Simulation summary

| formula | experimental value | method | volume per atom [Å³/atom] |
|---|---|---|---|
| natisite-type Na₂TiGeO₅ | volume 12.71 Å³/atom (diffraction) | DFT (r2SCAN) | 12.6 |